DFT results

Compound & Symmetry & System & measured & Theory & Average volume per atom [Å^3/atom] \\
\hline
Pb3CGe2 & P3m1 & - & - & PET-OMat-S (machine-learned potential) & 28.7 \\
Ba2TiNbS6 & P-3m1 & - & - & PET-OMAD-S (machine-learned potential) & 22.3 \\
tetragonal CsRbGe2I6 & P4/mmm, no. 123 & at p = 2 GPa & - & PET-MAD-S 1.6 (machine-learned potential) & 38.1 \\
rhombohedral NaLiTa2O6 & R32, no. 155 & - & - & DFT (r2SCAN) & 11.3 \\
monoclinic ordered Hf0.5Zr0.5O2 & Pc, no. 7 & at p = 7.5 GPa & - & DFT (PBE) & 11.2 \\
α-silicon nitride & - & - & volume 10.49 Å³/atom (diffraction) & GFN1-xTB (tight binding) & 11.4 \\
tetragonal ordered Sn0.5Ge0.5O & P4/nmm, no. 129 & [110] axis strained uniaxially by +3% & - & optB88-vdW & 17.5 \\
SnSi2Ge3 & I-4m2 & +2% biaxial strain in the (001) plane & - & PET-OMat-S (machine-learned potential) & 24.9 \\
hexagonal Hf3Si3N8 & P-6, no. 174 & - & - & MACE-MPA-0 (machine-learned potential) & 13.4 \\
orthorhombic PdNiAg2 & Pmmm, no. 47 & (010) in-plane biaxial strain of +0.8% & - & EAM (force field) & 15.2 \\
monoclinic GeCO4 & C2, no. 5 & - & - & PET-MAD-S 1.6 (machine-learned potential) & 13.7 \\
L10 PtZn & P4/mmm & -1% biaxial strain in the (001) plane & unstrained PtZn (P4/mmm): volume 14.40 Å³/atom (diffraction) & DFT (LDA) & 13.5 \\
orthorhombic SnGe2SiO8 & Pmmm, no. 47 & - & - & DFT (PBE) & 10.1 \\
orthorhombic DyCrSn & Pnma, no. 62 & - & - & DFT (PBE) & 23.1 \\
hexagonal WPb2 & P6_222, no. 180 & - & - & DFT (PBEsol) & 21.5 \\
LiCu2SbI6 & P4/m & - & - & PBE+D3(BJ) & 34.8 \\
trigonal ordered ZnSe0.5Te0.5 & P3m1, no. 156 & (11-20) in-plane biaxial strain of -1% & - & PET-MAD-S 1.6 (machine-learned potential) & 25.3 \\
orthorhombic HfGe2TiO8 & Cmmm, no. 65 & - & - & DFT (PBE) & 10.8 \\
rhombohedral Rb2TeCl3Br3 & R3m, no. 160 & [11-20] axis strained uniaxially by +4.5% & - & MACE-MPA-0 (machine-learned potential) & 36.8 \\
ThAl2 & P6/mmm & -1.2% uniaxial strain along [0001] & unstrained ThAl2 (P6/mmm): volume 23.13 Å³/atom (diffraction) & r²SCAN+rVV10 & 23.1 \\
GdFeO3-type barium zirconium sulfide & - & (010) in-plane biaxial strain of -3% & - & CHGNet 0.3.0+D3(BJ) (machine-learned potential) & 23.9 \\
monoclinic InGa2As3 & Cm, no. 8 & - & - & DFT (r2SCAN) & 24.6 \\
HfZrC2 & Imma & - & - & DFT (PBEsol) & 12.5 \\
orthorhombic TiZr2O6 & Immm, no. 71 & at p = 7.5 GPa & - & rigid-ion Morse (force field) & 10.4 \\
cubic Ti3AlB & Pm-3m, no. 221 & [110] axis strained uniaxially by -3.6% & - & SevenNet-0 (machine-learned potential) & 15.1 \\
rhombohedral KBiO2 & R-3m, no. 166 & at p = 5 GPa & KBiO2 (C2/c) at ambient pressure: volume 18.92 Å³/atom (diffraction) & DFT (PBEsol) & 16.2 \\
orthorhombic MnZn3SeTe3 & Amm2, no. 38 & at p = 2 GPa & - & PET-OMat-S (machine-learned potential) & 27.3 \\
trigonal WMo2 & P-3m1, no. 164 & (0001) in-plane biaxial strain of +1.2% & - & EAM (force field) & 16.0 \\
tetragonal Pb2SnTi3O9 & P4/mmm, no. 123 & at p = 4 GPa & - & DFT (LDA) & 11.5 \\
monoclinic Fe5Co3B4 & Cm, no. 8 & (010) in-plane biaxial strain of -1.6% & - & MACE-MPA-0 (machine-learned potential) & 8.7 \\
HfW2TiO8 & Pmmm & -0.8% biaxial strain in the (010) plane & - & DFT (r2SCAN) & 11.3 \\
cubic Ca2LiGe & F-43m, no. 216 & - & - & PET-OMAD-S (machine-learned potential) & 22.9 \\